DFT results

We ran EV93 on SrMnZnP [#129] and found that its D(E) averaged from about 0.2 eV below to about 0.2 eV above EF is 0.565 states/eV per atom, its spin polarisation near the Fermi level is -14.46 % and its maximum atom-resolved spin moment is 1.794 Bohr magnetons.
We ran r2SCAN meta-GGA on MnP-type RuP (at 4 GPa) and found that its unit-cell parameter a is 5.495 Å, its lattice constant b is 3.144 Å, its c lattice constant is 6.122 Å, its theoretical density is 8.292 g/cm³, its average nearest-neighbour interatomic distance is 2.325 Å and its minimum distance from P to its nearest neighbors is 2.325 Å. As measured, RuP (Pnma) at ambient pressure has a density of 8.194 g/cm³ (x-ray). As measured, RuP (orthorhombic Pnma) has a = 5.524, c = 6.128 Å (300 K, powder XRD, on the paper's own axes).
When Fe5Co3 [#139] is calculated with MACE-MPA-0 (machine-learned potential), the volume per atom is 11.7 Å³/atom.
When Zn2Hg2SSe3 [R3m] is calculated with PET-OMat-S (machine-learned potential), the lowest zone-center optical phonon frequency (negative if imaginary) is 18.59 cm^-1.